First-principles data

Q: What does r2SCAN meta-GGA give for uranium aluminum silicide (UAl3Si) (space group Cmmm, #65)?
A: The volume is 18 Å³/atom.

Q: What does DFT (PBE) give for a (111) slab of VCo3 intermetallic (space group Pm-3m, #221) (spin-unpolarized)?
A: The surface energy is 2.8 J/m2.

Q: What does VASP (PBEsol) give for TaW (B2) under conditions of tungsten richness 0.4?
A: The mean surface energy is 2.82 J/m², the spread of the work function is 323 meV and the mean surface stress is 1.93 N/m.

Q: What does HSE06 hybrid DFT give for rubidium silver arsenide (Rb3Ag3As2) (space group R-3m, #166)?
A: The calculated band gap is 1.9 eV.

Task: estimate the r2SCAN+rVV10 result for potassium bismuth oxide (KBiO2) (space group C2/c, #15).
Answer: energy of formation -1.5 eV/atom

Task: estimate the HSE06 hybrid DFT result for BN (space group Fmm2, #42).
Answer: calculated least direct gap 5.93 eV
In experiments on BN (hexagonal (h-BN), P63/mmc), the smallest direct gap is 6.4 eV (film, 300 K, photocurrent spectroscopy).

Q: What does r2SCAN+rVV10 give for silver copper oxide (AgCuO2) (space group C2/m, #12)?
A: The net moment is 0.0 μB/atom.

Q: What does r2SCAN meta-GGA give for Ca2YO2(PO4) (space group Cmc2_1, #36)?
A: The volume is 13 Å³/atom.

Task: estimate the r2SCAN+rVV10 result for nickel palladium oxide (NiPdO4) (space group P2/c, #13).
Answer: volume 11 Å³/atom

Q: What does RPBE give for a (001) slab of Pt2InSn intermetallic (space group Pmmn, #59)?
A: The energy of CH4's fragments side by side in RPBE is 1.82 eV.

Q: What does r2SCAN meta-GGA give for Na3La2Th intermetallic (space group P-3m1, #164) (face: (0 0 1))?
A: The share of the equilibrium shape on {0001} is 49 %.

Q: What does r2SCAN meta-GGA give for BaSiAs2 (space group I-4m2, #119)?
A: The volume is 26 Å³/atom.

Task: estimate the r2SCAN+rVV10 result for LuPtSn intermetallic (space group F-43m, #216).
Answer: calculated band gap 0.0 eV

Q: What does r2SCAN meta-GGA give for cesium scandium molybdenum oxide (CsScMo2O8) (space group P-3m1, #164)?
A: The volume is 20 Å³/atom.

Q: What does r2SCAN+rVV10 give for thallium aluminum telluride (TlAlTe2) (space group I4/mcm, #140)?
A: The volume is 31 Å³/atom.

Task: estimate the r2SCAN+rVV10 result for lithium uranium telluride (LiUTe2) (space group P-3m1, #164) (remark: the magnetic order is undecided).
Answer: largest atomic moment 2.68 μB, magnetisation 0.30 T, size of the spin polarisation at Fermi level 100 % and lead of parallel spins over the best other order 3 meV per magnetic atom